Simulation summary

Q: What does r²SCAN give for Ba₃O₉Ru₂Sr (C2/c, monoclinic)?
A: The G is 32 GPa and the tensile modulus is 86 GPa.

Q: What does r²SCAN give for Ba₂PtSn₆ (P3̄m1, trigonal)?
A: The G is 21 GPa and the tensile modulus is 53 GPa.

Q: What does r²SCAN give for Al₂IrMn (P4/mmm, tetragonal)?
A: The G is 102 GPa and the tensile modulus is 247 GPa.

Q: What does r2SCAN+rVV10 give for YPdSn (Pnma)?
A: The G is 44 GPa and the tensile modulus is 116 GPa.

Q: What does r²SCAN give for SbSc₄Te₄ (C2/m, monoclinic)?
A: The G is 33 GPa and the tensile modulus is 81 GPa.

Q: What does r²SCAN give for Pd4Cu3Si (I4/mmm)?
A: The G is 48 GPa and the tensile modulus is 133 GPa.

Q: What does r²SCAN give for LiZnGe (P-6m2)?
A: The G is 39 GPa and the tensile modulus is 96 GPa.

Q: What does r²SCAN give for MgRhSn₄ (I4/mcm, tetragonal)?
A: The G is 24 GPa and the tensile modulus is 65 GPa.

Q: What does r²SCAN give for AsGd₃S₂ (P3̄m1, trigonal)?
A: The G is 56 GPa and the tensile modulus is 138 GPa.

Task: estimate the r²SCAN result for Mo₂Si₅Ti₄ (Ibam, orthorhombic).
Answer: G 120 GPa and tensile modulus 294 GPa

Task: estimate the r²SCAN result for As₈Cu₃Zr₄ (P4̄2m, tetragonal).
Answer: G 58 GPa and tensile modulus 149 GPa

Task: estimate the r²SCAN result for cinnabar-type HgSe.
Answer: G 11 GPa and tensile modulus 26 GPa
Experiment gives HgSe (F-43m) a shear modulus of 14.8 GPa (isotropic average of measured elastic constants).